We ran LDA on ZrSi₂C₃ (Imm2, orthorhombic) and found that its average electron effective mass is 0.33 m_e. When CdAl₄P₄Te (R3m, rhombohedral) is calculated with LDA, the atomic volume is 22 Å³ per atom. When In4Al2AsPSb4 (C2) is calculated with GGA-PBEsol, the atomic volume is 30 Å³ per atom. When Sr₂ScO₄ (I4/mmm, tetragonal) is calculated with GGA-PBEsol (remark: without LO-TO splitting), the highest Γ-point phonon frequency is 603 cm⁻¹. When zincblende boron phosphide (uniaxially strained by -0.8% along [001]) is calculated with r²SCAN, the atomic volume is 12 Å³ per atom. When unstrained BP (F-43m) is measured, the volume is 11.77 Å³/atom (diffraction). When CaSnTe2 (P4/mmm) is calculated with r²SCAN, the atomic volume is 33 Å³ per atom. When Ag₂SbS₃ (Imm2, orthorhombic) is calculated with r²SCAN, the atomic volume is 24 Å³ per atom. When BeHg₄S₃Te₂ (R3m, rhombohedral) is calculated with GGA-PBEsol, the lowest zone-centre optic mode frequency (negative when imaginary) is 13.14 cm⁻¹. We ran HISS on ZrNi₅ (Cmmm, orthorhombic) (uniaxially strained by +1.6% along [010]) and found that its calculated energy gap is 0.0 eV. Experimentally, unstrained ZrNi5 (AuBe5 type, F-43m) has a band gap of 0 eV (a metal, no gap). We ran r2SCAN+rVV10 on CuHfN2 (P3m1) and found that its atomic volume is 12 Å³ per atom. We ran r²SCAN on YSc₂Al₃N₆ (P3m1, trigonal) and found that its Debye characteristic temperature from elastic data is 858.9 K. We ran rVV10 on TaWMo2S8 (P3m1) (+1.5% biaxial strain in the (0001) plane) and found that its density of states within about 0.4 eV of the Fermi energy is 0.194 states/eV per atom, its strain energy is 6.516 meV atom⁻¹ and its average in-plane normal stress (+ tensile, − compressive) is 3.649 GPa. When Cd₂HfZn₃ (P4/mmm, tetragonal) is calculated with r²SCAN, the crystallographic density Dx is 9.403 g/cm3, the ⟨dNN⟩ is 2.854 Å, the lattice parameter a is 3.110 Å, the unit cell dimension c is 10.95 Å and the average distance from the Cd site to its 14 nearest neighbors is 3.040 Å. We ran r²SCAN on Sc3FeO (Pm-3m) and found that its lattice parameter a is 4.352 Å, its crystallographic density Dx is 4.166 g/cm3, its ⟨dNN⟩ is 2.356 Å and its avg. distance from Fe to its 12 NNs is 3.077 Å. We ran HISS on TiGaB (P-6m2) and found that its calculated energy gap is 0.0 eV. We ran GGA-PBEsol on SnMoS₃Te (P3m1, trigonal) (remark: doubtful: it includes the strain energy of another functional's geometry) and found that its ΔHf is -0.3 eV per atom.